crystal, symmetry, method, result, measured
CrVO3(OH), Pm, r2SCAN+U+rVV10, D_calc 4.52 g/cm^3; ΔE vs. competing phases 18 meV per atom, -
Na2Cu4S3, C2/m, r²SCAN, atomic volume 16.3 A^3/atom, volume = 16.50 Å³/atom (diffraction)
EuCuO2, R-3m, r²SCAN, largest atom-resolved magnetic moment 6.06 μ_B; μ_0M_s 1.07 T; absolute spin polarisation at the Fermi level 100 %; magnetic energy difference ΔE = E_other − EFM (lowest-energy other order) 2 meV per magnetic atom, -
Sr2MnSbO6, C2/m, r2SCAN+U, enthalpy of formation -2.53 eV/atom, -
TlPb3Cl9, Pm-3m, r2SCAN+rVV10, atomic volume 25.4 A^3/atom, -
rock-salt EuTe, -, r2SCAN+rVV10, largest atom-resolved magnetic moment 6.89 μ_B; μ_0M_s 1.18 T; magnetic energy difference ΔE = E_other − EFM (lowest-energy other order) 11 meV per magnetic atom, "ordered moment = 6.94 μB (NaCl type, for Eu, extrapolated to 0 K)"
Ca2MgSi2O7, P21/c, HSE06, magnetic moment 0.00 μB per atom, -
La3Th2Te4I2, R-3m, vdW-DF3-opt2, enthalpy of formation -1.35 eV/atom, -
Li8Bi2O7, C2/m, r²SCAN, D_calc 4.79 g/cm^3; cohesive energy of the solid 3.94 eV/atom, -
VIBr2, P-1, r2SCAN+U, atomic volume 32.8 A^3/atom, -
NaVO3, C2/m, r²SCAN, enthalpy of formation -2.46 eV/atom, "NaVO3 (C2/c): formation enthalpy = -1151 kJ/mol, or -2.3868 eV/atom (298 K)"
ScBe3As3, P63/mmc, HSE06, calculated E_gap 0.00 eV, -
Na2NiTiO4, P2/c, r²SCAN, atomic volume 10.4 A^3/atom, -
Li2FeInO4, I-4m2, r2SCAN+U, atomic volume 10.0 A^3/atom, -
PdIn, P213, r²SCAN, magnetic moment 0.00 μB per atom, -
CrVO4-type FePO4, -, r2SCAN+U, specific capacity Q at full Li insertion 170 mAh/g; average Li insertion potential 3.30 V, -
MgNb2N4, Cm, "a learned potential, on a structure that the potential relaxed and DFT didn't", "mean atomic volume of the structure optimised with a machine-learned potential and not with DFT 11.64 A^3/atom; MLFF formation energy E_form of the MLFF-optimised structure without DFT re-optimisation -0.850 eV/atom; MLIP energy above competing phases (MLIP-relaxed structure, no DFT relaxation) 196 meV per atom", -
Ba2CdPb, Fm-3m, r²SCAN, bulk elastic modulus 26 GPa, -
Ba2CrTcO6, R-3m, r2SCAN+U, magnetic moment 0.10 μB per atom, -
CrWO4F2, P1, r2SCAN+U, shear modulus 61.5 GPa; Young's modulus 125 GPa, -
KCoO2, Ima2, r2SCAN+U, atomic volume 15.5 A^3/atom, KCoO2 (P4/nmm): volume = 14.36 Å³/atom (diffraction)
Ho5Th3S6, R-3m, r²SCAN, enthalpy of formation -1.76 eV/atom, -
Li2CO3, Cc, r2SCAN0, calculated E_gap 8.72 eV, "Li2CO3 (C2/c): optical gap = 7.5 eV (roughly, between 7.1 and 7.6 eV by the onset's assumed shape, at 295 K, by reflection electron energy loss spectroscopy)"
ScNiBeN, P4/nmm, PBE, bulk elastic modulus 156 GPa, -